Simulation summary

Calculations on Pb<sub>2</sub>ZnReO<sub>6</sub> (space group I4/m, No. 87) with DFT-LDA yield a mean density of states in a window of roughly ±0.2 eV centred on E<sub>F</sub> of 0.452 states/eV per atom and a highest spin magnetic moment among all atomic sites of 0.000 μ_B.
Calculations on Ag<sub>3</sub>AuS<sub>2</sub> (space group R32, No. 155) with DFT-LDA yield a calculated min. direct gap of 1.438 eV.
With DFT (PBEsol), we obtain for Ti2CoAl5 (space group C2/m) an enthalpy of formation of -0.25 eV/atom.
With HSE06+D3, we obtain for WS<sub>2</sub> (space group P-6m2, No. 187) (at a pressure of 3 GPa) a calculated min. direct gap of 2.504 eV and a directionally averaged hole effective mass (harmonic mean) of 0.736 m0. When WS2 (P63/mmc) at ambient pressure is measured, the smallest direct gap is 1.98 eV (300 K, A exciton transition energy, exciton binding not added). When WS2 (single-layer 2H, P63/mmc) is measured, the hole mass is 0.45 m_e (monolayer, doped, 85 K, ARPES).
With r2SCAN+rVV10+SOC, we obtain for LiSc2BiO6 (space group R3) (-0.75% biaxial strain in the (0001) plane) a mean atomic volume of 11.7 Å³ per atom.
With SevenNet-0 (machine-learned potential), we obtain for Nb3Cu (space group Cmmm) (on the lattice of V3Cu) (remark: doubtful: it relaxed to a cell whose proportions differ from the given one's by over 8%) a K<sub>0</sub> of 480 GPa.
With DFT (PBEsol), we obtain for BaRhSeO<sub>6</sub> (space group P312, No. 149) a net spin moment of 0.11 μB per atom.
With DFT (PBEsol), we obtain for Ag6Si2O7 (space group P2/c) (+1.5% uniaxial strain along [010]) a strong-absorption edge at α = 10 × 10⁴ cm⁻¹ of 1.713 eV, an optical reflectivity at a wavelength of 589 nm of 22.05 %, a 589 nm refractive index of 2.598, an imaginary refractive index (589 nm) of 0.622, a 193 nm refractive index of 1.872 and an imaginary refractive index (193 nm) of 0.988.
With TM, we obtain for MnFe2Sn3 (space group Cmmm) (remark: doubtful) a mean density of states in a window of roughly ±0.2 eV centred on E<sub>F</sub> of 0.699 states/eV per atom, an electron spin polarization in an energy window around E<sub>F</sub> of -18.30 % and a highest spin magnetic moment among all atomic sites of 3.155 μ_B.
Calculations on C<sub>18</sub>H<sub>8</sub>B<sub>2</sub>N<sub>4</sub>O<sub>4</sub> (space group P-1, No. 2) (at a pressure of 2 GPa) with r2SCAN+D3(BJ) (remark: doubtful) yield a directionally averaged hole effective mass (harmonic mean) of 0.928 m0.
Calculations on CaYPTe (space group R3m, No. 160) with HSE12 yield an electron effective mass of 0.31 m0.
Calculations on L10 CoPt (space group P4/mmm) (+3.38% shear strain between [100] and [001]) with SOGGA yield a mean density of states in a window of roughly ±0.2 eV centred on E<sub>F</sub> of 1.091 states/eV per atom, an average v<sub>F</sub> of 3.867 10⁵ m/s, an electron spin polarization in an energy window around E<sub>F</sub> of -60.47 %, a highest spin magnetic moment among all atomic sites of 1.797 μ_B, an energy difference ΔE with respect to the unstrained lattice of 7.344 meV per atom and a shear stress τ of 5.434 GPa. Measurements on CoPt (P4/mmm) find an ordered moment of 1.7 μB (for Co, on a powder).
Calculations on Hf<sub>3</sub>VC<sub>3</sub>N (space group R3m, No. 160) with DFT (PBEsol) yield a c<sub>33</sub> of 502.5 GPa, a c<sub>44</sub> of 212.7 GPa, a Poisson's ratio (Voigt–Reuss–Hill average) of 0.203, a longitudinal wave velocity of the polycrystalline aggregate of 6.692 km s⁻¹, an isotropic aggregate V<sub>S</sub> of 4.084 km s⁻¹ and an elastic Debye temperature θ<sub>D</sub> of 600.9 K.
Calculations on SrPtCuZn (space group R3m, No. 160) with HSE06 hybrid DFT yield an enthalpy of formation of -0.55 eV/atom.
Calculations on CrInF6 (space group R-3) with DFT (PBEsol) yield a mean atomic volume of 13.1 Å³ per atom.
With r2SCAN meta-GGA, we obtain for TiNbPt<sub>3</sub>Al<sub>3</sub> (space group Pmm2, No. 25) a mass per unit volume of 10.91 g/cc, an average nearest-neighbor distance of 2.668 Å, a cell length a of 2.844 Å, a lattice parameter b of 4.472 Å, a length of lattice vector c of 9.659 Å and a mean bond length between the Pt site and its 14 nearest neighbours of 2.967 Å.
Calculations on ordered Mg<sub>0.6</sub>Hg<sub>0.4</sub>S<sub>0.6</sub>Te<sub>0.4</sub> (space group I-4m2, No. 119) with r2SCAN meta-GGA yield a calculated E<sub>gap</sub> of 0.83 eV.
Calculations on BaSrZnBi<sub>2</sub> (space group Cmc2<sub>1</sub>, No. 36) with MACE-MPA-0 (machine-learned potential) yield a lowest ω<sub>opt</sub>(Γ) (< 0 if imaginary) of 39.06 cm-1.
With r2SCAN meta-GGA, we obtain for FeS (space group P-6m2) (remark: not the ground state; doubtful) a K<sub>0</sub> of 95 GPa. In the lab, FeS (troilite) shows a bulk modulus of 82 GPa (single crystal, isothermal, diamond-anvil XRD).
With DFT-LDA, we obtain for Li<sub>2</sub>CN<sub>2</sub> (space group I4/mmm, No. 139) ((001)-plane biaxial strain: +1%) a lowest ω<sub>opt</sub>(Γ) (< 0 if imaginary) of 294.5 cm-1, an average ε<sub>∞</sub> of 2.817, a directionally averaged long-wavelength refractive index of 1.678 and a n<sub>e</sub> − n<sub>o</sub> of 0.458.
Calculations on ordered Hf<sub>0.5</sub>Zr<sub>0.5</sub>GeO<sub>4</sub> (space group Pm, No. 6) with HSE06 hybrid DFT yield a calculated min. direct gap of 5.812 eV.
With AM05, we obtain for AgCu<sub>2</sub>GaTe<sub>4</sub> (space group I-42m, No. 121) ((001)-plane biaxial strain: +2%) a calculated E<sub>gap</sub> of 0.00 eV.
Calculations on Ru<sub>3</sub>Ni (space group Pmm2, No. 25) ((001)-plane biaxial strain: +0.75%) with rev-vdW-DF2 yield a mean density of states in a window of roughly ±0.2 eV centred on E<sub>F</sub> of 1.040 states/eV per atom, an average v<sub>F</sub> of 3.520 10⁵ m/s, an energy difference ΔE with respect to the unstrained lattice of 2.461 meV per atom and a mean in-plane stress σ<sub>∥</sub> (positive = tensile) of 4.139 GPa.
Calculations on LaAuCdAs2 (space group P3m1) with r2SCAN meta-GGA yield a K<sub>0</sub> of 50 GPa.
With DFT (PBEsol), we obtain for LaZr<sub>2</sub>Sn (space group Cmcm, No. 63) an enthalpy of formation of -0.46 eV/atom.
Calculations on Mg2Sn3O8 (space group C2/m) (on the lattice of Mg2Ru3O8) with HSE06 hybrid DFT yield a calculated E<sub>gap</sub> of 4.95 eV.
Calculations on KZr<sub>3</sub>O<sub>6</sub> (space group Cm, No. 8) with SevenNet-l3i5 (machine-learned potential) yield a G<sub>Hill</sub> of 44.39 GPa, a Young's modulus (Voigt–Reuss–Hill average) of 120.4 GPa, a Poisson's ratio (Voigt–Reuss–Hill average) of 0.356, a longitudinal wave velocity of the polycrystalline aggregate of 6.379 km s⁻¹, an isotropic aggregate V<sub>S</sub> of 3.020 km s⁻¹ and an elastic Debye temperature θ<sub>D</sub> of 420.3 K.
With HSE06+D3, we obtain for C<sub>4</sub>H<sub>5</sub>N<sub>3</sub>O<sub>2</sub> (space group P1, No. 1) (-1.5% [100] uniaxial strain) (remark: doubtful) an electron effective mass of 2.63 m0.
With HSE06 hybrid DFT, we obtain for GaVO<sub>4</sub> (space group Cmcm, No. 63) (+0.75% [100] uniaxial strain) a calculated min. direct gap of 4.936 eV, an energy difference ΔE with respect to the unstrained lattice of 0.420 meV per atom and a σ<sub>uniaxial</sub> (tensile > 0) of 1.618 GPa.
Calculations on ordered Hg<sub>0.25</sub>Cd<sub>0.75</sub>S<sub>0.75</sub>Te<sub>0.25</sub> (space group R3m, No. 160) with DFT (PBEsol) yield a c<sub>44</sub> of 12.68 GPa, a Poisson's ratio (Voigt–Reuss–Hill average) of 0.373, a longitudinal wave velocity of the polycrystalline aggregate of 3.571 km s⁻¹, an isotropic aggregate V<sub>S</sub> of 1.606 km s⁻¹ and an elastic Debye temperature θ<sub>D</sub> of 179.5 K.
With r2SCAN meta-GGA, we obtain for ordered Ta<sub>0.25</sub>Nb<sub>0.75</sub>As<sub>0.25</sub>P<sub>0.75</sub> (space group Cm, No. 8) (at a pressure of 5 GPa) a longest center-to-vertex distance in the As coordination polyhedron of 2.589 Å and a ΔV/V of -2.447 %.
Calculations on CuMoF<sub>6</sub> (space group R-3, No. 148) with N12 yield a net spin moment of 0.12 μB per atom.